CdHg2STe2 [C2, No. 5], neutral cadmium on the sulfur site (CdS), 24-atom supercell by DSH -> theoretical largest gap near E_F 1.086 eV, theoretical energy of the lowest unoccupied state relative to the highest occupied state 1.086 eV
scheelite-type CaMoO4 [I41/a, No. 88], silicon replacing oxygen (SiO), substituted fraction x = 1/16 by hybrid DFT (HSE06) -> theoretical largest gap near E_F 1.509 eV, theoretical energy of the lowest unoccupied state relative to the highest occupied state 1.509 eV, net spin magnetic moment per cell 0.000 Bohr magnetons, maximum local spin moment 0.500 Bohr magnetons; vs expt.: undoped CaMoO4 (I41/a): band gap = 4.76 eV (single crystal, optical absorption edge)
sodium calcium indium phosphide (Na3Ca3InP4) [P63mc, No. 186] by mTASK -> theoretical largest gap near E_F 2.490 eV, theoretical energy of the lowest unoccupied state relative to the highest occupied state 2.490 eV
ordered CdS0.75Se0.25 [Pm, No. 6], neutral cadmium vacancy defect (VCd) (site 2 of 4), 32-atom supercell by DFT (LDA) -> theoretical largest gap near E_F 0.939 eV, theoretical energy of the lowest unoccupied state relative to the highest occupied state 0.000 eV
In5As3S3 [Pm], neutral In vacancy (next to 3 As and 1 S), 33-atom cell by hybrid DFT (HSE06) -> theoretical largest gap near E_F 0.320 eV, theoretical energy of the lowest unoccupied state relative to the highest occupied state 0.000 eV
ordered Ge0.5625Si0.4375 [R3m, No. 160], carbon replacing germanium (CGe) (site 6 of 9), substituted fraction x = 1/27 by revPBE0 -> theoretical largest gap near E_F 1.342 eV, theoretical energy of the lowest unoccupied state relative to the highest occupied state 1.342 eV
TlCrC2O6 [R-3, No. 148], neutral native chromium interstitial (Cr_i), 30-atom supercell by MGGAC -> theoretical largest gap near E_F 0.917 eV, theoretical energy of the lowest unoccupied state relative to the highest occupied state 0.917 eV
1T-TiS2 [P-3m1], Ca substituting for Ti, 1 in 9 by DFT (r2SCAN) -> theoretical largest gap near E_F 0.344 eV, theoretical energy of the lowest unoccupied state relative to the highest occupied state 0.000 eV; vs expt.: undoped TiS2 (C6 (CdI2 type), P-3m1): optical gap = 0.7 eV (298 K, near-stoichiometric, slightly Ti-rich)
diaboleite (H4Pb2CuO4Cl2) by hybrid DFT (HSE06) -> theoretical largest gap near E_F 3.345 eV, theoretical energy of the lowest unoccupied state relative to the highest occupied state 3.345 eV, maximum local spin moment 0.744 Bohr magnetons
Ge9Si5 [Cm, No. 8] by DFT (PBEsol) -> theoretical largest gap near E_F 0.414 eV, theoretical energy of the lowest unoccupied state relative to the highest occupied state 0.414 eV
MgHfTi2O7 [C2], Se substituting for O (site 1 of 4), 1 in 21 by DFT (r2SCAN) -> theoretical largest gap near E_F 2.887 eV, theoretical energy of the lowest unoccupied state relative to the highest occupied state 2.887 eV
YHBrI [P-6m2, No. 187], neutral yttrium vacancy defect (VY) (site 1 of 2), 32-atom supercell by r2SCAN50 -> theoretical largest gap near E_F 3.626 eV, net spin magnetic moment per cell 1 Bohr magnetons, maximum local spin moment 0.299 Bohr magnetons